Li12MgFe3(HPO4)4(PO4)4 in P-1, No. 2; r²SCAN+U; calculated energy gap 3.60 eV
ε-bismuth oxide; G0W0 with spin-orbit coupling; calculated energy gap 3.54 eV [experiment: Bi2O3 (tetragonal): band gap 2.78 eV]
copper tin sulfide (Cu8SnS6) in Pmn21, No. 31; DFT-HSE06; calculated energy gap 1.33 eV
LiCdInSe3 in P21; DFT-HSE06; calculated energy gap 2.28 eV
Ca2CdN2 in I4/mmm; DFT-HSE06; calculated energy gap 0.87 eV
zinc palladium aluminum oxide (Zn8PdAl15O32) in C2/m, No. 12; r²SCANh; calculated energy gap 1.90 eV
pseudobrookite cobalt dititanate; DFT-HSE06; calculated energy gap 3.09 eV
lithium tantalum oxide (Li7TaO6) in P1, No. 1; DFT-HSE06; calculated energy gap 6.18 eV
iron aluminum bismuth phosphide (FeAl31Bi16P16) in C2, No. 5; DFT-HSE06; calculated energy gap 0.87 eV
In12V3TcO28 in Imm2; DFT-HSE06; calculated energy gap 1.78 eV
potassium calcium bromide in Pnma, No. 62; an optimally tuned hybrid with spin-orbit coupling; calculated energy gap 7.83 eV
PdIn in Pm-3m; DFT-r2SCAN; calculated energy gap 0.00 eV [experiment: band gap 0 eV (B2, a metal, no gap)]
β-calcium pentafluoroaluminate; DD-r²SCANH; calculated energy gap 13.72 eV
hafnium titanium carbide (Hf4TiC5) in I4/m, No. 87; DFT-r2SCAN; calculated energy gap 0.00 eV
sodium zinc selenide (Na2ZnSe2) in Ibam, No. 72; DFT-HSE06; calculated energy gap 2.94 eV [experiment: band gap 2.9 eV (powder, diffuse reflectance)]
Ruddlesden-Popper Sr2TiO4 in I4/mmm; DFT-r2SCAN; calculated energy gap 2.43 eV [experiment: band gap 3.52 eV (powder, 295 K, diffuse reflectance)]